We ran MACE-MPA-0 (machine-learned potential) on wurtzite BP (remark: doubtful: it includes the strain energy of another functional's geometry) and found that its ΔHf is -0.4 eV per atom. As measured, BP (cubic, F-43m) has a formation enthalpy of -29 kcal/mol (295 K, from violet phosphorus).
When intermetallic RuNiAl2 (space group P4/mmm, tetragonal) is calculated with DFT-PBE, the average DOS within approximately ±0.2 eV of the Fermi level is 0.356 states/eV per atom, the average band velocity magnitude at EF is 5.265 10⁵ m/s, the Hill shear modulus is 101.0 GPa, the E_Hill is 254.6 GPa, the C11 is 282.9 GPa and the C12 is 129.2 GPa.
When intermetallic AgIn (space group P-6m2, hexagonal) ((11-20) biaxial strain, ε = +2%) is calculated with DFT (LDA), the volume is 19 A^3/atom.
When the barium cadmium tin oxide Ba3CdSn4O12 (space group Pmm2, orthorhombic) is calculated with DFT-PBE (remark: doubtful: it includes the strain energy of another functional's geometry), the ΔHf is -1.9 eV per atom.
We ran DFT-PBEsol on intermetallic Mn2Pt3Ni3 (space group P4mm, tetragonal) (under uniaxial strain of +3% in the [100] direction, other dimensions fixed) and found that its average DOS within approximately ±0.2 eV of the Fermi level is 1.005 states/eV per atom, its spin polarisation in the vicinity of the Fermi level is 12.03 %, its maximum site-projected spin moment is 3.489 μ_B, its energy difference ΔE with respect to the unstrained lattice is 10.78 meV per atom and its σ (uniaxial, tension positive) is 8.758 GPa.
We ran DFT-PBEsol on YSc2N3 (space group Immm) and found that its longest Sc bond length in the first coordination shell is 2.314 Å.
When intermetallic Fe3Co2Pt (space group P2/m, monoclinic) is calculated with revTPSS, the average DOS within approximately ±0.2 eV of the Fermi level is 0.658 states/eV per atom, the spin polarisation in the vicinity of the Fermi level is -50.72 % and the maximum site-projected spin moment is 2.793 μ_B.
We ran DFT-HSE06 on the barium hafnium titanium oxide BaHfTi2O7 (space group Imma, orthorhombic) (pressure: 4 GPa) and found that its calculated band gap Eg is 4.1 eV.
We ran DFT-PBEsol on the lead titanium zirconium oxide PbTi2ZrO6 (space group P4/mmm, tetragonal) and found that its density is 7.137 g/cc, its average nearest-neighbor distance ⟨dNN⟩ is 2.074 Å, its lattice parameter a is 3.753 Å, its lattice parameter c is 8.099 Å and its average distance from the Zr site to its 12 nearest neighbors is 2.484 Å.
When SnSi11 (space group P3m1) is calculated with DFT-PBEsol (remark: doubtful), the average DOS within approximately ±0.4 eV of the Fermi level is 0.080 states/eV per atom.
We ran r²SCAN+D3(BJ) on In4Se3S (space group R3m, rhombohedral) (pressure: 1 GPa) and found that its me* is 0.10 m_0.
When Ta2Mo2SeTe7 (space group P3m1) is calculated with DFT (LDA), the average DOS within approximately ±0.4 eV of the Fermi level is 0.448 states/eV per atom.
We ran BLYP on the strontium zirconium nickel antimonide SrZrNi2Sb2 (space group R3m, rhombohedral) and found that its ΔHf is -0.6 eV per atom.
We ran DFT-PBE on BaCo3Pb6 (space group Cmcm) and found that its volume is 25 A^3/atom.
We ran DFT (LDA) on InTe (space group C2/m) and found that its volume is 30 A^3/atom. In the lab, InTe (Fm-3m) shows a volume of 29.22 Å³/atom (diffraction).
When WPdS3Se (space group P3m1, trigonal) (pressure: 3 GPa) is calculated with DFT-r2SCAN, the average DOS within approximately ±0.2 eV of the Fermi level is 0.241 states/eV per atom.
When HfSSe (space group P-3m1) is calculated with r²SCAN+D3(BJ), the calculated band gap Eg is 0.6 eV.
When BAl3N4 (space group Cm) is calculated with DFT (LDA) (remark: doubtful), the me* is 0.75 m_0.
When face-centered cubic Pd is calculated with DFT-PBE, the average DOS within approximately ±0.2 eV of the Fermi level is 2.230 states/eV per atom, the average band velocity magnitude at EF is 2.782 10⁵ m/s, the Hill shear modulus is 43.21 GPa, the E_Hill is 119.4 GPa, the C11 is 200.5 GPa and the C12 is 153.1 GPa. Measurements on Pd (Fm-3m) find a shear modulus of 46 GPa, a Young's modulus of 124 GPa (fcc), a C11 of 234.1 GPa and a C12 of 176.1 GPa (fcc).
We ran HSEsol on Hg2Cd4SeS5 (space group P3m1, trigonal) ((11-20) biaxial strain, ε = +3%) and found that its calculated min. direct gap is 0.787 eV.
We ran PET-OMAD-S (machine-learned potential) on W2Si3C5 (space group R3m, rhombohedral) (under uniaxial strain of +2% in the [0001] direction, other dimensions fixed) and found that its energy difference ΔE with respect to the unstrained lattice is 6.667 meV per atom and its σ (uniaxial, tension positive) is 9.374 GPa.
We ran DFT-PBEsol on Mg2SSe (space group P3m1, trigonal) and found that its ΔHf is -1.3 eV per atom.
We ran MACE-MPA-0 (machine-learned potential) on the lithium tantalum niobium oxide Li2TaNbO6 (space group R-3, rhombohedral) and found that its B0 is 141 GPa.
When intermetallic MnCoPd3Ni3 (space group P-4m2, tetragonal) is calculated with DFT-r2SCAN, the volume is 13 A^3/atom.